[PET-MAD-S 1.6 (machine-learned potential)] IrSiSe in P21/c: K_0 = 142 GPa
[r2SCAN+rVV10] CsCdTlCl6 in No. 149, under biaxial strain of +0.75% in the (0001) plane: calculated smallest valence-to-conduction band gap at the same k-point = 2.897 eV
[r2SCAN] InGa2Sb3 in No. 119, 2 GPa (remark: without LO-TO splitting): highest Γ-point phonon frequency = 224 cm⁻¹
[r2SCAN] V2TiO5 in Cmcm, on the lattice of Al2TiO5: density of states within about 0.4 eV of the Fermi energy = 0.372 states/eV per atom, electron spin polarization in an energy window around E_F = 93.65 %, maximum local spin moment = 1.463 μ_B
[r2SCAN+D3(BJ)] CaSnO3 in No. 148: atomic volume = 13.2 Å^3/atom; vs observed: volume 13.29 Å³/atom (diffraction)
[LDA] Cs6AgAu3I2 in No. 107 (remark: doubtful: it includes the strain energy of another functional's geometry): ΔE_f = -0.64 eV atom⁻¹
[HISS] SnGeSeTe in R3m, -1.5% biaxial strain in the (0001) plane: calculated smallest valence-to-conduction band gap at the same k-point = 0.834 eV
[PBEsol] Ge2N2O in Cmc21, -0.8% biaxial strain in the (001) plane: atomic volume = 13.7 Å^3/atom; vs observed: unstrained Ge2N2O (Cmc21): volume 13.68 Å³/atom (diffraction)
[PBEsol] HfPdCoSi2 in No. 119: calculated VBM–CBM gap = 0.00 eV
[PBEsol] MnCrAlB2 in No. 12: longitudinal sound velocity v_l (polycrystalline) = 9.241 km/s, polycrystalline transverse sound velocity = 5.630 km/s, Debye temperature from elastic wave velocities = 889.6 K
[HSE06] FrSr2F5 in No. 139: atomic volume = 21.3 Å^3/atom
[rVV10] WMoSe4 in Cm (remark: without LO-TO splitting): highest Γ-point phonon frequency = 317 cm⁻¹